Calculated properties

With optB86b-vdW, we obtain for monoclinic Cu1 Hg1 O6 Se2 [P2_1/c, no. 14] a spin moment of Cu of 0.58 μB.

Calculations on tetragonal Ba1 Cu1 Nd2 O5 [P4/mbm, no. 127] with r2SCAN0 (remark: 4f moments left out) yield a spin moment of Cu of 0.73 μB.

With RPBE, we obtain for orthorhombic Ca2 Cu1 O3 [Immm, no. 71] a spin moment of Cu of 0.29 μB. As measured, it has an ordered moment of 0.09 μB (quasi one-dimensional corner-sharing Cu-O chain structure, single crystal, for Cu, zero-field muon spin relaxation).

With optB86b-vdW, we obtain for Ba2YCu3O7 [Pmmm] a spin moment of Cu of 0.00 μB.

Calculations on CuCd(SeO3)2 [P21/c] with r2SCAN yield a spin moment of Cu of 0.68 μB.

Calculations on monoclinic CuF2 with r2SCANh yield a spin moment of Cu of 0.80 μB. Experiment gives it an ordered moment of 0.75 μB (for Cu, at 1.9 K, by neutron diffraction, on a powder).

With AM05, we obtain for orthorhombic Cl4 Cu1 Rb2 [Cmce, no. 64] a spin moment of Cu of 0.51 μB.

Calculations on BaHo2CuO5 [Pnma] with PBE (remark: 4f moments left out) yield a spin moment of Cu of 0.54 μB.

Calculations on Tl2Ba2CaCu2O8 [I4/mmm] with rVV10 yield a spin moment of Cu of 0.00 μB.

Calculations on monoclinic Ca1 Cu1 O7 P2 [P2_1/c, no. 14] with revPBE yield a spin moment of Cu of 0.65 μB.

Calculations on dioptase (CuSiO3·H2O) with PBE+D3 yield a spin moment of Cu of 0.59 μB.

Calculations on BaEr2CuO5 [Pnma] with r2SCAN+U (remark: 4f moments left out) yield a spin moment of Cu of 0.65 μB.

Calculations on perovskite KCuF3 [I4/mcm, no. 140] with AM05 yield a spin moment of Cu of 0.53 μB. Experiment gives it an ordered moment of 0.54 μB (tetragonal polytype, I4/mcm, for Cu).

Calculations on orthorhombic Ba1 Cu1 O5 Y2 [Pnma, no. 62] with BLYP yield a spin moment of Cu of 0.53 μB. In experiments on it, the ordered moment is 0.55 μB (orthorhombic Pnma, for Cu, neutron diffraction).

With optB88-vdW, we obtain for tetragonal Ba2 Cl2 Cu3 O4 [I4/mmm, no. 139] a spin moment of Cu of 0.43 μB. When it is measured, the ordered moment is 0.61 μB (for Cu, the larger of two copper sites' nearly equal moments, at 5 K, by neutron diffraction, on a powder).

Calculations on distorted inverse spinel LiCuVO4 with HSE06+D3 yield a spin moment of Cu of 0.76 μB. In experiments on it, the ordered moment is 0.31 μB (orthorhombically distorted inverse spinel, single crystal, for Cu, elastic neutron diffraction).

Calculations on Cu3Mg(OH)6Cl2 [P-3m1] with revPBE yield a spin moment of Cu of 0.61 μB.

With PBEsol with its own U and V, we obtain for T′-Nd2CuO4 [I4/mmm] (on the r2SCAN+U structure) (remark: 4f moments left out) a spin moment of Cu of 0.65 μB. In the lab, it shows an ordered moment of 0.46 μB (for Cu, 80 K, neutron powder diffraction).

With r2SCAN+rVV10, we obtain for BaCuB2O5 [C2] a spin moment of Cu of 0.67 μB.

With HSE06+D3, we obtain for monoclinic Ba2 Cu1 O6 Te1 [C2/m, no. 12] a spin moment of Cu of 0.74 μB.

With AM05, we obtain for cubic Cu1 S4 V2 [Fd-3m, no. 227] a spin moment of Cu of 0.00 μB and a spin moment of V of 0.86 μB.

With BLYP, we obtain for Cu3CdTi4O12 [Im-3] a spin moment of Cu of 0.55 μB.

With HSEsol, we obtain for orthorhombic CuGeO3 [Pmma, no. 51] a spin moment of Cu of 0.76 μB.

With revPBE, we obtain for monoclinic CuO [C2/c] a spin moment of Cu of 0.00 μB. Measurements on CuO (C2/c) find an ordered moment of 0.65 μB (for Cu).

Calculations on inverse spinel CuFe2O4 [Imma, no. 74] with PBE+D3 (remark: D3 may have made this false) yield a spin moment of Cu of 0.47 μB and a spin moment of Fe of 3.45 μB.

With HSE06+D3, we obtain for orthorhombic Cu1 O4 S1 [Pnma, no. 62] a spin moment of Cu of 0.80 μB. Experiment gives Cu1 O4 S1 (Pnma) an ordered moment of 0.83 μB (for Cu, 4.2 K).

Calculations on orthorhombic Cl4 Cs2 Cu1 [Pnma, no. 62] with PBEsol yield a spin moment of Cu of 0.48 μB.

With rev-vdW-DF2, we obtain for CuAl2O4 spinel a spin moment of Cu of 0.61 μB.

With MS2, we obtain for tolbachite (CuCl2) [C2/m] a spin moment of Cu of 0.61 μB. Experiment gives it an ordered moment of 0.5 μB (monoclinic layered, for Cu, 2 K, neutron powder diffraction).

Calculations on tetragonal B2 Cu1 O4 [I-42d, no. 122] with PBE yield a spin moment of Cu of 0.64 μB.

Calculations on blue vitriol (CuSO4·5H2O) with r2SCAN+D4 yield a spin moment of Cu of 0.77 μB.

With PBE+D3, we obtain for triclinic CuWO4 [P-1] a spin moment of Cu of 0.57 μB. Measurements on CuWO4 (P-1) find an ordered moment of 0.67 μB (for Cu).